Crystal  Space group  System  Theory  Remark  Result  experimental value
In2AlPAs2  P-3m1  -  PBEsol  -  E_form -0.10 eV per atom  -
Ti3Cu2In3  P-62m  -  TM  -  DOS within ~0.2 eV of EF 0.728 states/eV per atom; near-EF spin polarization -39.28 %; largest on-site spin moment 0.175 Bohr magnetons  -
PbHfS3  R3c  under biaxial strain of -2.4% in the (0001) plane, other dimensions fixed  HSE06  -  electron effective mass m* 0.37 m_e  -
Y5NiSe4  I4/m  -  r²SCAN  -  E_form -1.73 eV per atom  -
HgTe  F-43m  -3% biaxial strain in the (110) plane  r²SCAN  -  crystallographic density Dx 7.905 g/cm3; mean NN distance 2.816 angstrom; minimum first-shell distance around Te 2.816 angstrom; distance from tellurium to the furthest atom in its first coordination sphere 2.829 angstrom; out-of-plane strain ε⊥ for the (110) orientation 2.913 %  unstrained HgTe (cubic, F-43m): density 8120 kg/m³
HgO  F-43m  -  r²SCAN  -  atomic volume 18.0 Å³ per atom  HgO (Imm2): volume 16.13 Å³/atom (diffraction)
PtNi7  P-6m2  -  PBEsol  -  VRH shear modulus G 84.11 GPa; Hill-averaged Young's modulus 225.2 GPa; elastic stiffness coefficient c11 372.8 GPa; elastic stiffness coefficient c12 173.9 GPa; elastic stiffness coefficient c13 155.2 GPa; elastic stiffness coefficient c33 384.5 GPa  -
BaPtHgGa2  I-4m2  -  vdW-DF2  doubtful: it relaxed to a cell whose proportions differ from the given one's by over 8%  DOS within ~0.2 eV of EF 0.554 states/eV per atom  -
MnCo2Pd4Pt  Fmm2  -  PBEsol  -  E_form -0.02 eV per atom  -
C34H16  P21/c  -  rVV10  -  calculated E_gap 1.32 eV  -
hexagonal LiO  P63/mmc  -1.5% biaxial strain in the (10-10) plane  ωB97X  -  atomic volume 8.0 Å³ per atom  unstrained LiO (P63/mmc): volume 8.47 Å³/atom (diffraction)
LaIrSi  P213  pressurized to 2 GPa  r²SCAN  -  atomic volume 21.6 Å³ per atom  LaIrSi (P213) at ambient pressure: volume 21.47 Å³/atom (diffraction)
Cd4Se3Te  -  2D sheet  HSE06  doubtful: it includes the strain energy of another functional's geometry  E_form -0.45 eV per atom  -
Fr3Cs2AgSbP  R3m  -  r²SCAN  -  atomic volume 43.9 Å³ per atom  -
NaCa4Ta3O12  Im-3m  -  PBEsol  -  ν_VRH 0.316; polycrystalline longitudinal elastic wave velocity vl 6.212 km/s; S-wave velocity of the polycrystalline material 3.221 km/s; elastic Debye temperature θD 458.3 K  -
Pb5SnS3Te3  P3m1  -2.4% strain applied along the [0001] axis  HSE06  -  calculated minimum direct band gap 0.695 eV; strain energy 2.630 meV/atom; uniaxial stress (tension positive) -1.129 GPa  -
Fe2TlSe3  Cmcm  with the lattice vectors of Fe2TlS3  r²SCAN  -  DOS within ~0.4 eV of EF 0.661 states/eV per atom  -
PtPd2Al  Fmmm  -  TM  doubtful: it includes the strain energy of another functional's geometry  E_form -0.63 eV per atom  -
AuBe5-type UNi5  -  +3% isotropic strain within the (001) plane  LDA+SOC  without LO-TO splitting  highest-frequency Γ mode without LO–TO splitting 407 cm⁻¹  -
Mg2Hg2SSe3  P3m1  -  GLLB-SC  -  electron effective mass m* 0.10 m_e  -
Nb2Co2GeGa  Pmc21  -  r²SCAN  -  calculated E_gap 0.00 eV  -
GdCuAl4Ge2  R-3m  -  PBEsol  -  DOS within ~0.2 eV of EF 0.245 states/eV per atom; near-EF spin polarization -25.67 %; largest on-site spin moment 6.959 Bohr magnetons  -
CoCuSn2  P-3m1  -  PBEsol  -  E_form -0.08 eV per atom  -
Fe4CoPd2Ni  I4/mmm  +1.2% isotropic strain within the (001) plane  PBEsol+DMFT  -  max. long-lived d moment (PM state) 2.436 Bohr magnetons; largest equal-time local magnetic moment of any d shell 2.705 Bohr magnetons  -
PbS  P63mc  +1% isotropic strain within the (0001) plane  GLLB-SC  -  calculated minimum direct band gap 1.008 eV  unstrained PbS (rocksalt, Fm-3m): smallest direct gap 0.41 eV (300 K)
V3Mn4Si  Pmmm  -  MACE-MPA-0 (machine-learned potential)  -  atomic volume 11.7 Å³ per atom  -
Mn4Pd4Ni  I4/mmm  -  MACE-MPA-0 (machine-learned potential)  -  elastic stiffness coefficient c44 72.62 GPa; ν_VRH 0.298; polycrystalline longitudinal elastic wave velocity vl 4.466 km/s; S-wave velocity of the polycrystalline material 2.396 km/s; elastic Debye temperature θD 323.2 K  -
Cu2Si2PBi3  C2  -  PET-MAD-S 1.6 (machine-learned potential)  -  compression modulus 54 GPa  -
Ru3IrNiAl5  P4mm  -  SevenNet-l3i5 (machine-learned potential)  -  atomic volume 13.4 Å³ per atom  -
CaAuIn  Pnma  -  PBEsol  -  atomic volume 23.3 Å³ per atom  volume 23.72 Å³/atom (diffraction)
PtMo2Se4Te2  P-6m2  -  LDA  -  atomic volume 21.8 Å³ per atom  -
IrRh2Co2Pt3  Fmmm  -  SOGGA  -  magnetic moment 0.68 μB per atom  -